crystal  space group  case  functional  remark  result  measured
SmZnPO  R-3m  -  r²SCAN  -  mass-specific isochoric heat capacity at 298 K 0.334 J g⁻¹ K⁻¹  -
BaCdSbF  P4/nmm, no. 129  -  r2SCAN+rVV10  -  mean Ba on-site force constant 79 N/m; mean Cd on-site force constant 63 N/m; mean Sb on-site force constant 91 N/m; mean F on-site force constant 51 N/m  -
FeRh2Se4  C2/m, no. 12  at T = 600 K  r²SCAN  -  lattice contribution to the thermal conductivity 1.5 W/(m K); lattice thermal conductivity κ_pure of isotopically pure material 1.5 W/(m K); lattice thermal conductivity κ_L for 100 nm grains 1.3 W/(m K); thermal diffusivity of the lattice 0.70 mm²/s; isochoric heat capacity Cv 2.14 MJ/(m³ K); heat-capacity-weighted mean anharmonic linewidth relative to frequency (%) 5.2  -
magnesite (MgCO3)  -  -  r²SCAN  -  pressure shift rate of the highest-frequency vibrational mode 4.7 cm-1/GPa; Grueneisen coefficient of the highest-lying vibrational mode 0.36; lowest mode Grüneisen parameter γ_i, excluding modes below 50 cm-1 -0.01; incompressibility 113 GPa  bulk modulus = 117 GPa (magnesite, single crystal, high-pressure single-crystal XRD)
Rb3Au7  Cmmm, no. 65  -  HSE06 + spin-orbit coupling  -  intrinsic a-axis conductivity per unit relaxation time (σ_a/τ) at T = 300 K 100 ×10¹⁸ per Ω m s; intrinsic a-axis conductivity per unit relaxation time (σ_a/τ) at T = 600 K 100 ×10¹⁸ per Ω m s; intrinsic a-axis conductivity per unit relaxation time (σ_a/τ) at T = 900 K 100 ×10¹⁸ per Ω m s; intrinsic σ/τ along b at 300 K 140 ×10¹⁸ per Ω m s; intrinsic σ/τ along b at 600 K 140 ×10¹⁸ per Ω m s; intrinsic σ/τ along b at 900 K 140 ×10¹⁸ per Ω m s  -
K3LiSi4  Pnma, no. 62  -  r²SCAN  without LO-TO splitting  ω_max(Γ) 497 cm-1  -
Ba6Mg7H26  Immm  electrons  r2SCAN + spin-orbit coupling  -  S (900 K, doping 1e+18 cm⁻³) -666 μV/K; S (900 K, doping 1e+19 cm⁻³) -468 μV/K; S (900 K, doping 1e+20 cm⁻³) -270 μV/K; S (900 K, doping 1e+21 cm⁻³) -82 μV/K  -
LaZn2PN4  I-42m, no. 121  -  r²SCAN  signs depend on the cell's orientation  d14 coefficient -2.4 pC/N; d36 coefficient -7.1 pC/N  -